First-principles data

Crystal & Space group & Case & Theory & Remark & Result & measured \\
\hline
NiSi2 & Fm-3m & +3% biaxial strain in the (001) plane, other dimensions held & PBE & - & D(E) averaged from about 0.2 eV below to about 0.2 eV above E$_F$ 0.321 states/eV per atom; mean Fermi velocity ⟨v$_F$⟩ 7.029 10⁵ m/s; strain energy 20.91 meV per atom; average in-plane stress (σ$_{xx}$ + σ$_{yy}$)/2 (tensile > 0) 7.689 GPa & - \\
Co3 Cu3 Sn2 & R3m, #160 & lattice parameters set to Co$_3$Au$_3$Sn$_2$ values & RPBE & - & D(E) averaged from about 0.2 eV below to about 0.2 eV above E$_F$ 0.735 states/eV per atom; spin polarization around the Fermi energy -40.37 %; maximum spin magnetic moment on a single atom 1.624 μ_B & - \\
tetragonal iron telluride & P4/nmm, #129 & - & rev-vdW-DF2 & - & D(E) averaged from about 0.2 eV below to about 0.2 eV above E$_F$ 0.716 states/eV per atom; mean Fermi velocity ⟨v$_F$⟩ 2.910 10⁵ m/s; spin polarization around the Fermi energy 15.08 %; maximum spin magnetic moment on a single atom 1.957 μ_B; free-carrier plasma energy averaged over all directions 3.043 eV; ab-plane unscreened plasma frequency 2.844 eV & ordered moment 2 μB (for Fe, approximate value, slight excess Fe, neutron diffraction) \\
Pb1 Sr1 & Cmcm, #63 & +2% strain applied along the [100] axis & LDA & - & D(E) averaged from about 0.2 eV below to about 0.2 eV above E$_F$ 0.427 states/eV per atom; mean Fermi velocity ⟨v$_F$⟩ 4.391 10⁵ m/s & - \\
ordered PtS$_{1.5}$Se$_{0.5}$ & P3m1, #156 & - & PBE+D3(BJ) & doubtful & D(E) averaged from about 0.2 eV below to about 0.2 eV above E$_F$ 0.101 states/eV per atom & - \\
fcc cobalt & - & - & PW91 & - & D(E) averaged from about 0.2 eV below to about 0.2 eV above E$_F$ 1.182 states/eV per atom; mean Fermi velocity ⟨v$_F$⟩ 3.729 10⁵ m/s; spin polarization around the Fermi energy -74.04 %; maximum spin magnetic moment on a single atom 1.698 μ_B & Co (cubic close-packed (fcc), nanocrystalline, Fm-3m): ordered moment 1.8 μB (film, 21.6 nm, for Co, 300 K, SQUID magnetometry) \\
Au1 F1 P1 Sb1 & P3m1, #156 & - & optB88-vdW & - & D(E) averaged from about 0.2 eV below to about 0.2 eV above E$_F$ 0.540 states/eV per atom; mean Fermi velocity ⟨v$_F$⟩ 4.964 10⁵ m/s & - \\
rock salt tin carbide & - & - & LDA & - & D(E) averaged from about 0.2 eV below to about 0.2 eV above E$_F$ 0.413 states/eV per atom; mean Fermi velocity ⟨v$_F$⟩ 6.550 10⁵ m/s & - \\
Al3 Co1 Pt4 & P3m1, #156 & - & PBE & - & D(E) averaged from about 0.2 eV below to about 0.2 eV above E$_F$ 0.619 states/eV per atom; spin polarization around the Fermi energy -25.42 %; maximum spin magnetic moment on a single atom 1.191 μ_B & - \\
Si1 Y1 Zn1 & P-62m, #189 & - & PBE & - & D(E) averaged from about 0.2 eV below to about 0.2 eV above E$_F$ 0.639 states/eV per atom & - \\
ordered W$_{0.5}$Mo$_{0.5}$Si$_2$ & C2/m, #12 & +2% strain applied along the [100] axis & WC & doubtful: the average over energy may be far from the value at the Fermi level itself, and can even change the other way & D(E) averaged from about 0.2 eV below to about 0.2 eV above E$_F$ 0.102 states/eV per atom & - \\
B4 Co1 Fe1 Ni2 & Pm, #6 & - & PBEsol & - & D(E) averaged from about 0.2 eV below to about 0.2 eV above E$_F$ 0.413 states/eV per atom & - \\
CsCl-type TmCd & Pm-3m, #221 & - & r2SCAN & - & D(E) averaged from about 0.2 eV below to about 0.2 eV above E$_F$ 3.918 states/eV per atom; mean Fermi velocity ⟨v$_F$⟩ 1.067 10⁵ m/s; spin polarization around the Fermi energy -86.60 %; maximum spin magnetic moment on a single atom 1.472 μ_B & - \\
Mo4 Ta1 Ti1 W2 & P4/mmm, #123 & (001) biaxial strain, ε = +1.5% & PBEsol & - & D(E) averaged from about 0.2 eV below to about 0.2 eV above E$_F$ 0.588 states/eV per atom; strain energy 10.18 meV per atom; average in-plane stress (σ$_{xx}$ + σ$_{yy}$)/2 (tensile > 0) 7.238 GPa & - \\
L12 ScGa$_3$ & - & - & PBE & - & D(E) averaged from about 0.2 eV below to about 0.2 eV above E$_F$ 0.421 states/eV per atom; mean Fermi velocity ⟨v$_F$⟩ 6.939 10⁵ m/s; Voigt–Reuss–Hill shear modulus 36.71 GPa; E$_{VRH}$ 94.52 GPa; stiffness matrix element C11 127.4 GPa; stiffness matrix element C12 47.40 GPa & - \\
MnP-type platinum silicide & - & at 6 gigapascals & r2SCAN & - & D(E) averaged from about 0.2 eV below to about 0.2 eV above E$_F$ 0.218 states/eV per atom & - \\
In5Sb4As & R3m & +3% uniaxial strain along [0001] & PBEsol & - & D(E) averaged from about 0.2 eV below to about 0.2 eV above E$_F$ 0.038 states/eV per atom; strain energy 6.438 meV per atom; applied uniaxial stress (σ > 0 for tension) 2.097 GPa & - \\
bcc indium & - & - & PBE & - & D(E) averaged from about 0.2 eV below to about 0.2 eV above E$_F$ 0.486 states/eV per atom; mean Fermi velocity ⟨v$_F$⟩ 14.18 10⁵ m/s; stiffness matrix element C11 34.10 GPa; stiffness matrix element C12 34.94 GPa; stiffness matrix element C44 9.27 GPa & - \\
Cu1 In1 & P4/mmm, #123 & - & PBEsol+D3(BJ) & - & D(E) averaged from about 0.2 eV below to about 0.2 eV above E$_F$ 0.344 states/eV per atom & - \\
Al2 Cu1 Pt1 & P3m1, #156 & - & SCAN & - & D(E) averaged from about 0.2 eV below to about 0.2 eV above E$_F$ 0.361 states/eV per atom; mean Fermi velocity ⟨v$_F$⟩ 7.276 10⁵ m/s & - \\
Au1 Ga2 & Fm-3m, #225 & - & PBE+SOC & - & D(E) averaged from about 0.2 eV below to about 0.2 eV above E$_F$ 0.334 states/eV per atom; mean Fermi velocity ⟨v$_F$⟩ 10.67 10⁵ m/s & - \\
Hf5 N1 O4 & R-3m, #166 & lattice parameters set to Hf$_5$C$_4$N values & PBEsol & - & D(E) averaged from about 0.2 eV below to about 0.2 eV above E$_F$ 0.444 states/eV per atom & - \\
Ru3 Sb1 & Pm-3m, #221 & - & PBE & - & D(E) averaged from about 0.2 eV below to about 0.2 eV above E$_F$ 1.829 states/eV per atom; Voigt–Reuss–Hill shear modulus 65.64 GPa; E$_{VRH}$ 179.4 GPa; stiffness matrix element C11 290.9 GPa; stiffness matrix element C12 191.7 GPa; stiffness matrix element C44 79.18 GPa & - \\
Au4 In3 Sn1 & Pmm2, #25 & - & revTPSS & doubtful: the k-mesh, or the interpolation on it, may be too coarse & D(E) averaged from about 0.2 eV below to about 0.2 eV above E$_F$ 0.316 states/eV per atom & - \\
face-centered cubic gold & - & - & WC & - & D(E) averaged from about 0.2 eV below to about 0.2 eV above E$_F$ 0.284 states/eV per atom; mean Fermi velocity ⟨v$_F$⟩ 13.37 10⁵ m/s; Voigt–Reuss–Hill shear modulus 23.66 GPa; E$_{VRH}$ 67.90 GPa; stiffness matrix element C11 192.3 GPa; stiffness matrix element C12 166.0 GPa & shear modulus 28.5 GPa (fcc), Young's modulus 80 GPa (fcc, 293 K), C11 186 GPa (single crystal, 298 K, adiabatic), C12 162 GPa (cubic, single crystal, 298 K, adiabatic) \\
TiVO4 & I-4m2 & at 12 GPa & LAK & - & D(E) averaged from about 0.2 eV below to about 0.2 eV above E$_F$ 0.407 states/eV per atom; spin polarization around the Fermi energy 99.48 %; maximum spin magnetic moment on a single atom 0.999 μ_B & - \\
B1 germanium carbide & - & (001) biaxial strain, ε = +3% & PBEsol & - & D(E) averaged from about 0.2 eV below to about 0.2 eV above E$_F$ 0.439 states/eV per atom; mean Fermi velocity ⟨v$_F$⟩ 6.891 10⁵ m/s; strain energy 17.41 meV per atom; average in-plane stress (σ$_{xx}$ + σ$_{yy}$)/2 (tensile > 0) 9.123 GPa & - \\
cubic zirconium nitride & - & - & LDA & - & D(E) averaged from about 0.2 eV below to about 0.2 eV above E$_F$ 0.316 states/eV per atom; mean Fermi velocity ⟨v$_F$⟩ 10.60 10⁵ m/s; Voigt–Reuss–Hill shear modulus 172.4 GPa; E$_{VRH}$ 430.7 GPa; stiffness matrix element C11 631.5 GPa; stiffness matrix element C12 113.0 GPa & shear modulus 159 GPa (NaCl type), Young's modulus 510 GPa (fcc), C11 471 GPa (295 K, neutron scattering), C12 88 GPa (295 K, neutron scattering) \\
Pd1 Pt1 Te4 & C2/m, #12 & +1.6% biaxial strain parallel to (001), zero out-of-plane strain & optB88-vdW & - & D(E) averaged from about 0.2 eV below to about 0.2 eV above E$_F$ 0.452 states/eV per atom & - \\
ordered MnHg$_{0.5}$Cd$_{0.5}$ & Fm-3m, #225 & - & revTPSS & - & D(E) averaged from about 0.2 eV below to about 0.2 eV above E$_F$ 0.529 states/eV per atom; mean Fermi velocity ⟨v$_F$⟩ 4.593 10⁵ m/s; maximum spin magnetic moment on a single atom 3.828 μ_B & - \\
Al3 N1 P1 Sb1 & P3m1, #156 & -1.5% strain applied along the [11-20] axis & LDA & - & D(E) averaged from about 0.2 eV below to about 0.2 eV above E$_F$ 0.243 states/eV per atom; strain energy 0.785 meV per atom; applied uniaxial stress (σ > 0 for tension) -1.016 GPa & - \\
zinc silicon phosphide & P3m1, #156 & - & r2SCAN & - & D(E) averaged from about 0.2 eV below to about 0.2 eV above E$_F$ 0.172 states/eV per atom; mean Fermi velocity ⟨v$_F$⟩ 3.445 10⁵ m/s & - \\